Calculated properties

formula; space group; method; bulk modulus [GPa]; experiment
hexagonal SrCuGe; #194; DFT (r2SCAN); 59; -
orthorhombic CoRuP2; #31; DFT (r2SCAN); 209; -
ZrW4Al; P4/nmm; DFT (r2SCAN); 201; -
monoclinic NiCu3Ga; #8; DFT (r2SCAN); 166; -
hexagonal TiTa4N5; #194; DFT (r2SCAN); 348; -
rhombohedral Ho2ScNi2; #148; DFT (r2SCAN); 72; -
tetragonal Mo3CrSi8; #123; DFT (r2SCAN); 216; -
Th2Ta2O9; C2221; DFT (r2SCAN); 194; -
perovskite NdCuO3; #62; DFT (r2SCAN); 168; -
Rb7Ga(BF4)Br7; R3m; r²SCAN+rVV10; 15; -
MoSiO5; P2/c; r²SCAN+U+rVV10; 54; -
orthorhombic CaFe2Pt; #63; DFT (r2SCAN); 81; -
hexagonal Hf2Ta2B2C3; #187; DFT (r2SCAN); 289; -
trigonal Ni13In9; #164; DFT (r2SCAN); 141; -
triclinic Mg4HfSn4GeF30; #1; DFT (r2SCAN); 25; -
Ba6ZnAl9; P3m1; DFT (r2SCAN); 35; -
monoclinic BaFe2Se3; #6; r²SCAN+rVV10; 38; BaFe2Se3 (Pnma): bulk modulus = 33 GPa (powder, synchrotron X-ray diffraction in a diamond anvil cell with helium)
NiS; Cmcm; DFT (r2SCAN); 110; NiS (phase not stated): bulk modulus = 156 GPa
wollastonite-2M (CaSiO3); -; DFT (r2SCAN); 103; CaSiO3 (cubic perovskite, Pm-3m): bulk modulus = 232 GPa (extrapolated to zero pressure, with K' = 4.8, multiple-anvil P-V-T)
tetragonal WO3; #113; r²SCAN+U; 144; WO3 (P21/c): bulk modulus = 27 GPa
Sr12Ca4BiAs3Te10; Pm; r²SCAN+rVV10; 36; -
tetragonal Mg3BeGa8Te16; #81; DFT (r2SCAN); 32; -
ScHf3N4; Cmmm; DFT (r2SCAN); 264; -
triclinic Hf3O5F2; #2; DFT (r2SCAN); 136; -
orthorhombic Cs2Te2; #64; r²SCAN+rVV10; 13; -
rhombohedral KSc2Hf3B8O2; #166; DFT (r2SCAN); 189; -
tetragonal TiW4; #139; DFT (r2SCAN); 262; -
cubic Ba2RuH6; #225; r²SCAN+rVV10; 46; -
MgHfO3; Pnma; DFT (r2SCAN); 180; -
tetragonal RbNi14Cu7Zn5Te2; #99; DFT (r2SCAN); 91; -
MgZn2Te2Se; P3m1; r²SCAN+rVV10; 51; -
TlBiO3; Pna21; DFT (r2SCAN); 75; -